Q: What does vdW-DF3-opt1 give for Cd₂Mg₄S₅Se (space group R3m)?
A: The CBM effective mass is 0.21 m₀.

Q: What does PET-OMat-S+D3(BJ) (machine-learned potential) give for AsCdGeIn₂Sb₃ (space group Cm)?
A: The shear modulus (VRH average) is 19.78 GPa, the aggregate Young's modulus Y (VRH) is 51.82 GPa, the highest Γ-point phonon frequency of the simulation cell is 235.2 cm^-1, the enthalpy of mixing ΔH_mix from the I-42m end members CdIn₂GeAs₄ and CdIn₂GeSb₄ is 5.866 meV/atom, the Poisson's ratio from the Hill-averaged bulk and shear moduli is 0.310 and the v_L (polycrystal) is 3.575 km s⁻¹.

Task: estimate the SevenNet-0 (machine-learned potential) result for the Ti-Nb-Ru-Al compound Ti₂NbRuAl₄ (space group Pmmm) (remark: doubtful: it relaxed to a cell whose proportions differ from the given one's by over 8%).
Answer: shear modulus (VRH average) 25.39 GPa, aggregate Young's modulus Y (VRH) 71.94 GPa, Poisson's ratio from the Hill-averaged bulk and shear moduli 0.416, v_L (polycrystal) 5.823 km s⁻¹, speed of sound (shear waves, polycrystal) 2.203 km s⁻¹ and Debye temperature derived from elastic moduli 296.7 K

Task: estimate the PBEsol result for CsHKSb (space group P3m1).
Answer: softest optical mode frequency at q = 0 (negative if unstable) 37.26 cm^-1, orientationally averaged electronic relative permittivity ε_r,∞ 5.402 and static refractive index n(0) averaged over directions 2.324

Q: What does mBJ give for Cs2PtI6 (space group Fm-3m)?
A: The computed E_g^dir is 1.301 eV.
As measured, Cs2PtI6 (Fm-3m) has an optical gap of 1.3 eV (powder, UV-vis-NIR with integrating sphere).

Task: estimate the r2SCAN result for NiAs-type ScTe (space group P6₃/mmc) ((11-20) plane strained biaxially by +2%).
Answer: length of lattice vector a 4.181 Å, length of lattice vector c 7.062 Å, density ρ 5.464 g cm⁻³, mean distance to the closest neighbouring atom 2.965 Å, distance from scandium to the closest atom in its first coordination shell 2.965 Å and largest Sc–ligand distance in the first coordination shell 2.988 Å
As measured, unstrained ScTe (NiAs type, P63/mmc) has a = 4.12, c = 6.748 Å (298 K). As measured, unstrained ScTe (hexagonal, P63/mmc) has a density of 5.65 g/cm³ (298 K).

Q: What does rev-vdW-DF2 give for the Sr-Pt-In compound SrPt₄In (space group F-43m)?
A: The cell volume per atom is 19 Å³ per atom.

Q: What does LDA give for CaO₆P₂ (space group C2/m)?
A: The softest optical mode frequency at q = 0 (negative if unstable) is -404.1 cm^-1.